{"compound": "LiCo6P4", "space_group": "P-6m2", "method": "r²SCAN", "NN Co–P separation [Å]": 2.15, "NN Li–P separation [Å]": 2.63}
{"compound": "monoclinic CsHS2O6F2", "space_group": "C2/c, monoclinic", "method": "HSE", "optical permittivity ε_opt": 2.08, "refr. index": 1.44, "double refraction": 0.046, "normal-incidence reflectivity from ε∞": 0.033, "αel [Å³ per formula unit]": 12.1}
{"compound": "rhombohedral CuNi2IrO6", "space_group": "R3, rhombohedral", "system": "at T = 600 K", "method": "r2SCAN+U", "heat-carrier mean free path (median) [nm]": 19, "median group velocity of heat-carrying phonons [km/s]": 3.1, "median relaxation time τ of the heat carriers [ps]": 5.7}
{"compound": "O1-nickel(IV) oxide", "space_group": "P-3m1, trigonal", "system": "p-type carriers", "method": "r2SCAN+U+SOC", "remark": "The undoped crystal's own electrons and holes change the coefficient by 10 μV/K or more up to 10¹⁸ per cm³ at 900 K, and the second set's often at heavier doping and lower temperature too. Those values hang on the gap, and on giving electrons and holes the same relaxation time. HSE06 gives these bands a gap of 2.49 eV", "thermoelectric power (TEP) at 600 K with doping of 1e+18 per cubic centimetre [uV/K]": 848, "thermoelectric power (TEP) at 600 K with doping of 1e+19 per cubic centimetre [uV/K]": 650, "thermoelectric power (TEP) at 600 K with doping of 1e+20 per cubic centimetre [uV/K]": 451, "thermoelectric power (TEP) at 600 K with doping of 1e+21 per cubic centimetre [uV/K]": 255}
{"compound": "orthorhombic yttrium metaborate", "space_group": "Ibam, orthorhombic", "method": "r²SCAN", "Froehlich coupling parameter of the electron polaron": 2.99, "electron polaron binding energy [meV]": 244, "polaron-renormalized electron effective mass [m₀]": 2.0, "Fröhlich polaron coupling constant for holes": 5.02, "polaron binding energy for holes [meV]": 421, "mean LO phonon frequency ωLO [meV]": 79}
{"compound": "half-Heusler LiCdAs", "space_group": "F-43m, cubic", "method": "r²SCAN", "computed direct band gap [eV]": 0.44}
{"compound": "AlB2", "space_group": "P6/mmm", "method": "r²SCAN", "temperature coefficient of resistance (TCR) at 300 K [% per K]": 0.55, "resistivity ρ at T = 77 K [μΩ·cm]": 0.12, "lowest 8 nm nanowire resistivity among the three axes at 300 K [μΩ·cm]": 13, "current-weighted carrier mean free path ℓ (300 K) [nm]": 27, "transport relaxation time τtr (Drude model, 300 K) [fs]": 15, "κe (Wiedemann–Franz, 300 K) [W/m·K]": 180}
{"compound": "monoclinic InTeBr", "space_group": "P21/c, monoclinic", "system": "electron carriers", "method": "r2SCAN+SOC", "thermoelectric power (TEP) at 300 K with doping of 1e+18 per cubic centimetre [uV/K]": -526, "thermoelectric power (TEP) at 300 K with doping of 1e+19 per cubic centimetre [uV/K]": -328, "thermoelectric power (TEP) at 300 K with doping of 1e+20 per cubic centimetre [uV/K]": -142, "thermoelectric power (TEP) at 300 K with doping of 1e+21 per cubic centimetre [uV/K]": -36}
{"compound": "LuP3O9", "space_group": "Cc", "method": "r²SCAN", "remark": "signs depend on the cell's orientation", "r42^ion [pm/V]": -0.38, "r23^ion [pm/V]": -0.34, "r33^ion [pm/V]": 0.19, "r11^ion [pm/V]": -0.12, "r13^ion [pm/V]": 0.25, "r21^ion [pm/V]": -0.21}
{"compound": "orthorhombic Ca2MnFeO5", "space_group": "Pnma, orthorhombic", "method": "r2SCAN+U", "rms displacement of Fe along the a axis at 298 K [Å]": 0.075, "root mean square displacement (RMSD) of Fe along the crystallographic b axis at 298 K [Å]": 0.065, "rms displacement of Fe along c at 298 K [Å]": 0.076, "rms displacement of O along the a axis at 298 K [Å]": 0.092, "root mean square displacement (RMSD) of O along the crystallographic b axis at 298 K [Å]": 0.088, "rms displacement of O along c at 298 K [Å]": 0.087}
{"compound": "orthorhombic ZnBeSe2", "space_group": "Pmc21, orthorhombic", "method": "r²SCAN", "Fröhlich polaron coupling constant for holes": 0.767, "polaron binding energy for holes [meV]": 32, "mean LO phonon frequency ωLO [meV]": 42}
{"compound": "monoclinic PtGeS3", "space_group": "C2/m, monoclinic", "system": "electron carriers", "method": "r2SCAN+SOC", "highest power factor normalised by the relaxation time at 300 K with a Seebeck coefficient of magnitude no less than 100 microvolts per K [×10¹⁰ W/(m K² s)]": 2.5, "highest power factor normalised by the relaxation time at 600 K with a Seebeck coefficient of magnitude no less than 100 microvolts per K [×10¹⁰ W/(m K² s)]": 7.7}
{"compound": "monoclinic Sr2AgAuO4", "space_group": "C2/m, monoclinic", "system": "at T = 300 K", "method": "r²SCAN", "κph ∥ a [W/m·K]": 7.5, "κL along b [W/m·K]": 5.4, "LTC along the c-axis [W/m·K]": 5.0}
{"compound": "orthorhombic nickel monophosphide", "space_group": "Pbca, orthorhombic", "system": "p-type carriers", "method": "HSE06+SOC", "thermoelectric power (TEP) at 300 K with doping of 1e+18 per cubic centimetre [uV/K]": -2, "thermoelectric power (TEP) at 300 K with doping of 1e+19 per cubic centimetre [uV/K]": -2, "thermoelectric power (TEP) at 300 K with doping of 1e+20 per cubic centimetre [uV/K]": -2, "thermoelectric power (TEP) at 300 K with doping of 1e+21 per cubic centimetre [uV/K]": 0}
{"compound": "tetragonal dysprosium orthoniobate", "space_group": "I41/a, tetragonal", "method": "r²SCAN", "remark": "without LO-TO splitting", "top zone-centre optical mode [cm⁻¹]": 804}
{"compound": "α-Fe2O3", "space_group": "R-3c", "method": "r2SCAN+U", "phonon free energy at 50 K [meV per atom]": 67, "phonon free energy at 100 K [meV per atom]": 67, "phonon free energy at 200 K [meV per atom]": 60, "phonon free energy at 298 K [meV per atom]": 46, "phonon free energy at 600 K [meV per atom]": -33, "phonon free energy at 1000 K [meV per atom]": -193}
{"compound": "D022 NbPd3", "space_group": "I4/mmm", "method": "r²SCAN", "intrinsic resistivity at 300 K [μΩ·cm]": 13.0}
{"compound": "chalcopyrite copper indium selenide", "system": "In(3d) photoemission peak, reference: indium, in space group 139", "method": "r²SCAN", "binding energy with respect to EF [eV]": 444.64, "core-level binding energy shift [eV]": 0.74, "initial-state shift [eV]": 0.32, "BE shift due to core-hole screening [eV]": 0.42}
{"compound": "NaCrSi2O6", "space_group": "C2/c", "method": "r2SCAN+U", "remark": "without LO-TO splitting", "top zone-centre optical mode [cm⁻¹]": 1059, "experiment": "highest zone-centre phonon 1055 cm⁻¹ (powder, 295 K, Raman scattering)"}
{"compound": "orthorhombic Cu3NbSe2S2", "space_group": "Cmm2, orthorhombic", "method": "r²SCAN", "first moment of the normalized copper partial phonon density of states [cm⁻¹]": 130, "first moment of the normalized niobium partial phonon density of states [cm⁻¹]": 236, "first moment of the normalized selenium partial phonon density of states [cm⁻¹]": 159, "first moment of the normalized sulfur partial phonon density of states [cm⁻¹]": 272}
{"compound": "monoclinic Li2B2O4(OH)4", "space_group": "P21/c, monoclinic", "system": "at T = 300 K", "method": "r2SCAN+rVV10", "frequency below which phonons contribute 50% of κL in 100 nm grains [cm⁻¹]": 77, "frequency below which phonons contribute 90% of κL in 100 nm grains [cm⁻¹]": 153}
{"compound": "cubic In3S4", "space_group": "Fd-3m, cubic", "system": "at T = 300 K", "method": "r²SCAN", "frequency ω at which the normalized cumulative κL reaches 50% [cm⁻¹]": 42, "frequency ω at which the normalized cumulative κL reaches 90% [cm⁻¹]": 166}
{"compound": "layered perovskite BaLa2In2O7", "method": "r²SCAN", "first moment of the normalized barium partial phonon density of states [cm⁻¹]": 91, "first moment of the normalized lanthanum partial phonon density of states [cm⁻¹]": 134, "first moment of the normalized indium partial phonon density of states [cm⁻¹]": 185, "first moment of the normalized oxygen partial phonon density of states [cm⁻¹]": 347}
{"compound": "TiW7", "space_group": "P4/mmm", "method": "r²SCAN", "Δa/a (%) per 1% ΔV/V": 0.33, "percentage lattice strain Δc/c at 1% volume dilatation": 0.34}